compound, symmetry, theory, V/N [Å3/atom], measured
Li6KAsS2, "R-3m, no. 166", r²SCAN, 17, -
rock-salt cesium bromide, "Fm-3m, no. 225", r2SCAN+rVV10, 47, -
NaBiO2, Pm, HSE06+D3, 15, NaBiO2 (C2/c): volume = 15.60 Å³/atom (diffraction)
titanium(III) oxide, "Immm, no. 71", r2SCAN+U+rVV10, 11, Ti2O3 (R-3c): volume = 10.53 Å³/atom (diffraction)